First-principles data

According to r²SCAN, Ca3TiOS4 (C2/m) has an enthalpy of formation of -2.4 eV per atom.

According to r²SCAN, SrMn2Ge (I4/mmm) has a cell volume per atom of 22 Å3/atom.

At the r²SCAN level, Ba5Ru2O10 (P63/mmc) shows an E(lowest non-altermagnetic order) − E(lowest altermagnetic order) of -8.0 meV per magnetic atom.

According to r²SCAN, NbLiRb2O4 (No. 36) has a magnetic moment of 0.0 Bohr magnetons per atom.

According to r²SCAN, HfNbMn4 (P63mc) has a density ρ of 8.87 g/cc, a decomposition energy (negative if stable) of 0 meV per atom, an atomization energy per atom of 4.41 eV per atom and a DOS at the Fermi level of 0.71 per eV per atom.

According to r²SCAN, MnHfTi3N4 (P4/nmm) has an enthalpy of formation of -1.7 eV per atom.

Measurements on FeO(OH) (Pnma) find an ordered moment of 3.8 μB (powder, for Fe, quoted from Bocquet and Kennedy). Measurements on FeO(OH) (goethite, Pnma) find a saturation magnetisation of 0.0025 T (weak moment from uncompensated spins at vacancies). At the r2SCAN+U level, epsilon-ferric oxyhydroxide shows a maximum magnetic moment on an individual atom of 3.91 μ_B, a net magnetization of 0.00 T and an E(lowest non-FM order) − E(FM) of -192 meV per magnetic atom.

According to r²SCAN, Bi2MnZr6 (No. 189) has a compression modulus of 99 GPa.